Calculated properties

DFT (r2SCAN) predicts that a random alloy of Y0.667In5.333WO12 in R-3 has a formation enthalpy of -2.12 eV/atom.

r²SCAN+rVV10 predicts that a random substitutional alloy of Cd$_{x}$Ag$_{1-x}$S (x = 0.938) in P6$_{3}$mc has a formation enthalpy of -0.71 eV/atom.

r²SCAN+U predicts that a random substitutional alloy of Sr$_{2}$V$_{0.5}$Ti$_{0.5}$O$_{4}$ in I4/mmm has a formation enthalpy of -3.19 eV/atom.

DFT (r2SCAN) gives a random substitutional alloy of CuIn$_{x}$B$_{1-x}$S$_{2}$ (x = 0.875) in I$\bar{4}$2d a formation enthalpy of -0.59 eV/atom.

DFT (r2SCAN) predicts that a random substitutional alloy of V$_{x}$Ti$_{1-x}$B$_{2}$ (x = 0.75) in P6/mmm has a formation enthalpy of -0.85 eV/atom.

r²SCAN+rVV10 gives a random substitutional alloy of ZnSn$_{x}$Si$_{1-x}$As$_{2}$ (x = 0.25) in I$\bar{4}$2d a formation enthalpy of -0.25 eV/atom.

DFT (r2SCAN) predicts that tetragonal Pt$_{2}$YB$_{2}$C in I4/mmm has a formation enthalpy of -0.70 eV/atom.

DFT (r2SCAN) predicts that a random substitutional alloy of Nb$_{x}$V$_{1-x}$As$_{2}$ (x = 0.5) in C2/m has a formation enthalpy of -0.50 eV/atom.

r²SCAN+rVV10 gives Sn4SbSe7 in Cm a formation enthalpy of -0.39 eV/atom.

r²SCAN+rVV10 predicts that a random substitutional alloy of Mo$_{x}$Ru$_{1-x}$S$_{2}$ (x = 0.85) in R3m has a formation enthalpy of -0.86 eV/atom.

DFT (r2SCAN) predicts that a random substitutional alloy of Al$_{x}$Mo$_{1-x}$P (x = 0.75) in F$\bar{4}$3m has a formation enthalpy of -0.44 eV/atom.

In the lab, MnCl2·H2O (Pnma) shows a formation enthalpy of -789.6 kJ/mol for MnH2Cl2O (298 K, quoted from the National Bureau of Standards tables). r²SCAN+U+rVV10 gives MnCl2·H2O in Pnma a formation enthalpy of -1.38 eV/atom.

DFT (r2SCAN) gives a random substitutional alloy of Mo$_{x}$Cr$_{1-x}$Si$_{2}$ (x = 0.381) in P6$_{2}$22 a formation enthalpy of -0.30 eV/atom.

DFT (r2SCAN) gives a random substitutional alloy of Sn$_{x}$Si$_{1-x}$O$_{2}$ (x = 0.881) in P4$_{2}$/mnm a formation enthalpy of -1.94 eV/atom.

r²SCAN+rVV10 gives monoclinic Bi$_{3}$SbTe$_{6}$ in P2$_{1}$/m a formation enthalpy of -0.19 eV/atom.

DFT (r2SCAN) predicts that tetragonal Ni$_{3}$La$_{4}$O$_{10}$ in I4/mmm has a formation enthalpy of -2.68 eV/atom.

r²SCAN+U gives a random alloy of Ni0.125Mg0.875WO4 in P2/c a formation enthalpy of -2.52 eV/atom.

r²SCAN+rVV10 gives monoclinic VNb$_{2}$S$_{6}$ in C2/m a formation enthalpy of -1.15 eV/atom.

DFT (r2SCAN) gives a random alloy of La0.267Y0.733Ir3B2 in P6/mmm a formation enthalpy of -0.74 eV/atom.

r²SCAN+rVV10 predicts that SbTe2Se6 in C2/m has a formation enthalpy of -0.06 eV/atom.

DFT (r2SCAN) gives tetragonal TaYSr$_{2}$O$_{6}$ in I4/m a formation enthalpy of -3.45 eV/atom.

r²SCAN+rVV10 gives orthorhombic Hf$_{2}$Ba$_{3}$S$_{7}$ in Cmmm a formation enthalpy of -2.15 eV/atom.

r²SCAN+rVV10 gives tetragonal AlZn$_{2}$AgTe$_{4}$ in I$\bar{4}$2m a formation enthalpy of -0.46 eV/atom.

DFT (r2SCAN) predicts that wurtzite-stannite HgCu$_{2}$GeS$_{4}$ in Pmn2$_{1}$ has a formation enthalpy of -0.38 eV/atom.